AgPbSb (space group F-43m)
functional: PET-OMAD-S (machine-learned potential)
remark: without LO-TO splitting
top optical phonon: 98 cm⁻¹

CsAuAlF6 (space group C2, #5)
functional: HSE06
remark: without LO-TO splitting
top optical phonon: 644 cm⁻¹

ε-Ag3Sn (space group Pmmn), -1% biaxial strain in the (001) plane
functional: PBEsol
remark: without LO-TO splitting
top optical phonon: 168 cm⁻¹

NbRhSi (space group F-43m, #216)
functional: r²SCAN
remark: without LO-TO splitting
top optical phonon: 291 cm⁻¹

Zr2P2O (space group C2/m, #12)
functional: PET-MAD-S 1.6 (machine-learned potential)
remark: without LO-TO splitting
top optical phonon: 591 cm⁻¹

cubic TiS2, shear strain of +2.25% between the [110] and [001] directions
functional: GFN1-xTB (tight binding)
remark: without LO-TO splitting
top optical phonon: 336 cm⁻¹

Ni2AuSn2 (space group P3m1, #156), under an applied pressure of 3 GPa
functional: PBEsol
remark: without LO-TO splitting
top optical phonon: 251 cm⁻¹

GdGa3O6 (space group R3, #146)
functional: PBEsol
remark: without LO-TO splitting
top optical phonon: 666 cm⁻¹

CsK2ScP2O8 (space group P-3m1)
functional: r²SCAN
remark: without LO-TO splitting
top optical phonon: 1161 cm⁻¹

MgCd2Se3 (space group Cc, #9)
functional: PBEsol
remark: without LO-TO splitting
top optical phonon: 283 cm⁻¹

scheelite-type ScVO4, biaxially strained by -0.75% in the (001) plane
functional: r²SCAN
remark: without LO-TO splitting
top optical phonon: 847 cm⁻¹
experiment: unstrained ScVO4 (I41/a): highest zone-centre phonon 826.1 cm⁻¹ (powder, Raman)

IrPtSn4 (space group P4/mmm, #123)
functional: PBEsol
remark: without LO-TO splitting
top optical phonon: 189 cm⁻¹